First-principles data

Compound & Space group & System & Theory & Result & experimental value \\
\hline
Ag$_3$NbSeTe$_3$ & #160 & - & WC & calculated lowest direct bandgap 0.353 eV & - \\
Ge$_7$S$_5$SeTe & #160 & - & DFT-LDA & calculated lowest direct bandgap 0.303 eV & - \\
β-cristobalite silica & #122 & - & evGW0@r2SCAN & calculated lowest direct bandgap 9.494 eV & SiO2 (P42/mnm): optical gap 8.75 eV (single crystal, 290 K, optical absorption threshold) \\
Ba$_2$LaNbO$_6$ & #12 & ε_[100] = -1%, uniaxial & TASK & calculated lowest direct bandgap 4.367 eV & - \\
Al$_3$PAs$_2$ & #119 & +0.8% (110) biaxial strain & PBEsol0 & calculated lowest direct bandgap 3.168 eV & - \\
hafnium zirconium titanium sulfide HfZrTiS6 & No. 149 & - & r2SCAN+D3(BJ) & calculated lowest direct bandgap 1.281 eV & - \\
Ba$_2$OTe & #129 & - & revPBE0 & calculated lowest direct bandgap 3.402 eV & band gap 2.93 eV (single crystal, optical absorption edge) \\
Zn$_2$Al$_2$Se$_5$ & #164 & - & DFT-LDA & calculated lowest direct bandgap 0.494 eV & - \\
MgHgSn2As3P & P1 & +0.75% biaxial strain in the (001) plane & HSE06 hybrid DFT & calculated lowest direct bandgap 0.619 eV; energy difference ΔE with respect to the unstrained lattice 0.696 meV per atom; average in-plane normal stress (+ tensile, − compressive) 0.555 GPa & - \\
ScAlO3 & P21/m & - & TASK & calculated lowest direct bandgap 6.338 eV & - \\
GaAl2BN4 & I-4 & -2% biaxial strain in the (001) plane & DD-RSH-CAM & calculated lowest direct bandgap 5.150 eV & - \\
beta-krypton difluoride & #136 & - & rVV10 & calculated lowest direct bandgap 2.460 eV & - \\
AgBS$_2$ & #15 & -3% (001) biaxial strain & HSE06+D3 & calculated lowest direct bandgap 2.953 eV; energy difference ΔE with respect to the unstrained lattice 10.78 meV per atom; average in-plane normal stress (+ tensile, − compressive) -2.916 GPa & - \\
cadmium hexafluorozirconate & #225 & - & vdW-DF3-opt1 & calculated lowest direct bandgap 6.197 eV & - \\
3R-tungsten disulfide & #160 & sheared by +4.5% between the [11$\bar{2}$0] and [0001] axes & DD-RSH-CAM & calculated lowest direct bandgap 2.490 eV & unstrained WS2 (3R, R3m): smallest direct gap 2.06 eV (77 K, A exciton transition energy, exciton binding not added) \\
ordered CdS$_{0.25}$Te$_{0.75}$ & #160 & - & HSEsol & calculated lowest direct bandgap 1.002 eV & - \\
MgCN2 & R-3m & +3% uniaxial strain along [0001], other dimensions held & HSE06 hybrid DFT & calculated lowest direct bandgap 5.925 eV & - \\
ordered Cd$_{0.6}$Zn$_{0.4}$Te & #160 & ε_[11$\bar{2}$0] = +3%, uniaxial & HSE06 hybrid DFT & calculated lowest direct bandgap 1.491 eV; energy difference ΔE with respect to the unstrained lattice 4.155 meV per atom; σ (uniaxial, tension positive) 1.344 GPa & Cd0.6Zn0.4Te (alloy, F-43m): band gap 1.84 eV (film, 4.5 K, exciton photoluminescence plus binding energy) \\
BaSr$_2$ZnSi$_2$O$_8$ & #164 & -2.25% (11$\bar{2}$0) biaxial strain & DD-r2SCANH & calculated lowest direct bandgap 8.403 eV & - \\
alpha-Ga2O3 & R-3c & +4.5% uniaxial strain along [1-100] & HSE06 hybrid DFT & calculated lowest direct bandgap 4.492 eV & unstrained Ga2O3 (α (corundum), R-3c): smallest direct gap 5.3 eV \\
Ba$_2$Mg$_2$Bi$_2$O & #194 & - & r2SCAN+D4 & calculated lowest direct bandgap 1.296 eV & - \\
In$_2$GaP$_3$ & #119 & -2.25% biaxial strain in (001), no Poisson relaxation & HSE06 hybrid DFT & calculated lowest direct bandgap 1.881 eV & - \\
CsRbLiInH$_6$ & #156 & -0.8% (0001) biaxial strain & HSE06 hybrid DFT & calculated lowest direct bandgap 2.773 eV & - \\
antifluorite magnesium silicide & - & +2% (111) biaxial strain & LAK & calculated lowest direct bandgap 2.570 eV & unstrained Mg2Si (Fm-3m): smallest direct gap 2.17 eV (roughly, at 77 K, by reflectivity) \\
c-boron nitride & - & - & HSE06 hybrid DFT & calculated lowest direct bandgap 10.63 eV & BN (hexagonal (layered), P63/mmc): smallest direct gap 6.42 eV (film, 300 K, photocurrent excitation spectroscopy) \\
K$_4$NiP$_2$S$_8$ & #2 & - & GW (G0W0@r2SCAN) & calculated lowest direct bandgap 3.132 eV & - \\
Cs2TiCl6 & Fm-3m & - & HSE06 hybrid DFT & calculated lowest direct bandgap 3.645 eV & - \\
ordered PbSe$_{0.5}$Te$_{0.5}$ & #25 & ε_[010] = +2.4%, uniaxial & HISS & calculated lowest direct bandgap 0.882 eV; energy difference ΔE with respect to the unstrained lattice 5.994 meV per atom; σ (uniaxial, tension positive) 2.366 GPa & unstrained PbSe0.5Te0.5 (alloy, Fm-3m): band gap 0.3 eV (300 K, optical gap) \\
ordered Ga$_{0.2}$Al$_{0.8}$N & #82 & - & RS-DDH & calculated lowest direct bandgap 5.376 eV & - \\
B$_2$AsSb & #115 & sheared by +3% between the [100] and [001] axes & WC & calculated lowest direct bandgap 0.798 eV & - \\
K2NiF4-type barium orthostannate & - & ε_[001] = +1%, uniaxial & optB88-vdW & calculated lowest direct bandgap 3.162 eV & - \\
KLaTi$_2$O$_6$ & #12 & - & HSE06 hybrid DFT & calculated lowest direct bandgap 5.201 eV & - \\